Simulation summary

Calculations on sudovikovite (platinum diselenide) (-0.5% strain applied along the [112̄0] axis) with LDA yield a volume of 20 Å³/atom. Experimentally, unstrained PtSe2 (P-3m1) has a volume of 20.18 Å³/atom (diffraction).

Calculations on hexagonal lead sulfide (PbS) (space group P6₃mc, #186) (ε_biax = -1% in the (0001) plane) with GLLB-SC yield a hole mass (harmonic mean over directions) of 0.463 m_e. Measurements on unstrained PbS (Fm-3m) find a hole mass of 0.1 m_e.

With PET-OMAD-S (machine-learned potential), we obtain for hexagonal BaAu₂Si (space group P6₃/mmc, #194) a shear modulus (Hill average) of 22.85 GPa, a Young's modulus (Hill average) of 60.74 GPa, an elastic constant C11 of 105.3 GPa, an elastic constant C12 of 54.69 GPa, an elastic constant C13 of 33.95 GPa and an elastic constant C33 of 86.20 GPa.

With r2SCAN, we obtain for orthorhombic Nb₂Sn₃Ge (space group Fdd2, #43) (+2.4% strain applied along the [001] axis) a longest distance from Ge to its first shell of neighbours of 2.874 Å and a mean transverse strain of -0.858 %.